DFT results

PrCu2Ge2 (space group I4/mmm)
functional: r2SCAN
praseodymium 5d occupation number per atom: 2.3
centroid of the occupied Pr 5d PDOS (E_F = 0): -2.67 eV
copper 3d occupation number per atom: 9.7
centroid of the occupied Cu 3d PDOS (E_F = 0): -3.49 eV
germanium 4s occupation number per atom: 1.4
centroid of the occupied Ge 4s PDOS (E_F = 0): -9.11 eV

Mn2Fe3Nb(PO4)6 (space group R3, #146)
functional: r2SCAN+U
shear modulus μ: 55.7 GPa
E: 147 GPa
Poisson's ratio: 0.32
crystallographic density D_x: 3.46 g/cm³
bulk modulus: 132 GPa
elastic anisotropy index Aᵁ: 0.13

Cs3Ag2HgF9 (space group P-3m1)
functional: r2SCAN
fluorine 2p occupation number per atom: 5.7
centroid of the occupied F 2p PDOS (E_F = 0): -3.30 eV

TaNb12Pt3 (space group Pmmm, #47)
functional: r2SCAN
unscreened Drude plasma frequency ħω_p: 2.59 eV
smallest principal Drude plasma energy ħω_p: 2.18 eV
lowest volume plasmon energy E_p: 21.04 eV
localised surface plasmon Q factor (−ε_1/ε_2) for 633 nm light: 0.18
solar absorptance of an opaque sample: 33 %
T_lum (film thickness 10 nm): 13 %

Ti3NbAl2C2 (space group P3m1, #156)
functional: r2SCAN
absorption cross section per unit volume of a small sphere in water from 400 to 700 nm: 12 μm²/μm³
absorption cross section per unit volume of a small sphere in water from 700 to 1350 nm: 5.9 μm²/μm³

La6C2O2N (space group C2/m, #12)
functional: r2SCAN
electron population outside the atomic regions per formula unit: 0.12

CaPd4P2 (space group Cmmm, #65)
functional: r2SCAN
ε″ (interband, 3 eV): 10
ε″ (interband, 5 eV): 4.3

Pr6RuBr10 (space group P-1, #2)
functional: r2SCAN+rVV10
remark: 4f levels left out; 4f moments left out
band gap pressure coefficient: -49.7 meV/GPa
computed change in band gap per unit volumetric strain: 0.87 eV
computed a_V (lowest direct gap): 0.78 eV
logarithmic derivative of the magnetic moment with respect to volume: 0.20
bulk modulus: 17.5 GPa

BaLa3Se4 (space group Cmmm)
functional: r2SCAN+rVV10
closest La–Se contact distance: 3.02 Å
closest Ba–Se contact distance: 3.17 Å

Mg2Pt8As (space group P4/mmm, #123)
functional: r2SCAN
platinum 5d occupation number per atom: 9.0
centroid of the occupied Pt 5d PDOS (E_F = 0): -3.27 eV
arsenic 4s occupation number per atom: 1.6
centroid of the occupied As 4s PDOS (E_F = 0): -12.47 eV
arsenic 4p occupation number per atom: 3.5
centroid of the occupied As 4p PDOS (E_F = 0): -5.45 eV

CsAg2IBr2 (space group P21/m, #11)
functional: HSE06
computed band gap E_g: 3.13 eV

C20H14F4O4 (space group P-1)
functional: r2SCAN+rVV10 shifted to the HSE06 gap
long-wavelength index of refraction: 1.76
ε_∞: 3.10
589 nm refractive index: 1.83
Δn(λ → ∞): 0.505
Δn at 589 nm: 0.616
reciprocal dispersive power: 14

NbV3Mn4 (space group Pmmm, #47)
functional: r2SCAN
closest V–Mn contact distance: 2.56 Å
closest Nb–Mn contact distance: 2.61 Å

RbAmPo2 (space group R-3m, #166)
functional: r2SCAN+rVV10
maximum spin moment within an atomic sphere: 6.33 μ_B

CaMnO3 (space group Pnma, #62)
functional: r2SCAN+U
bulk modulus K: 194 GPa
observed: bulk modulus = 195 GPa (orthorhombic perovskite, 300 K, synchrotron powder XRD in diamond anvil cell)

Zr6CoBi2 (space group P-62m, #189)
functional: r2SCAN
ΔE_f: -0.40 eV/atom

Be3(AsO4)2·2H2O (space group C2/c, #15)
functional: r2SCAN
ΔE_f: -1.78 eV/atom

Sr2IrAu3Ga4 (space group P-4m2, #115)
functional: r2SCAN
11 component of the elastic stiffness tensor in Voigt notation: 112 GPa
12 component of the elastic stiffness tensor in Voigt notation: 50.0 GPa
13 component of the elastic stiffness tensor in Voigt notation: 77.0 GPa
33 component of the elastic stiffness tensor in Voigt notation: 126 GPa
44 component of the elastic stiffness tensor in Voigt notation: 43.1 GPa
66 component of the elastic stiffness tensor in Voigt notation: 9.0 GPa

LaZrSb (space group I4/mmm, #139)
functional: r2SCAN+rVV10
electric field gradient (EFG) V_zz at lanthanum nuclei: -2.09 ×10²¹ V/m²
asymmetry parameter of the electric field gradient at La: 0.00
La quadrupolar coupling magnitude: 10.4 MHz
max. NQR freq. (La): 2.23 MHz
electric field gradient (EFG) V_zz at zirconium nuclei: 1.05 ×10²¹ V/m²
asymmetry parameter of the electric field gradient at Zr: 0.91

C12H17ClN3O6 (space group Fdd2, #43)
functional: r2SCAN+rVV10
nitrogen 2p occupation number per atom: 2.6
VBM-referenced center of mass of the occupied N 2p partial DOS: -7.46 eV
chlorine 3p occupation number per atom: 1.4
VBM-referenced center of mass of the occupied Cl 3p partial DOS: -9.08 eV

Mg2TiRh4In (space group P4/mmm, #123)
functional: r2SCAN
average volume per atom: 15.0 A^3/atom

Er2Cu2In (space group P4/mbm, #127)
functional: r2SCAN
remark: 4f levels left out
computed band gap E_g: 0.00 eV

CuMg30NbO32 (space group P4/mmm, #123)
functional: HSE06
computed band gap E_g: 1.79 eV

NH4AgMoS4 (space group I-4, #82)
functional: r2SCAN+rVV10 shifted to the HSE06 gap
computed absorption onset energy minus bandgap: 0.32 eV
E_onset (direct absorption, α = 10/μm): 2.37 eV
α_dir(589 nm): 0.00 per μm
theoretical maximum power conversion efficiency of a 0.5 μm thick solar cell from direct absorption: 13.1 %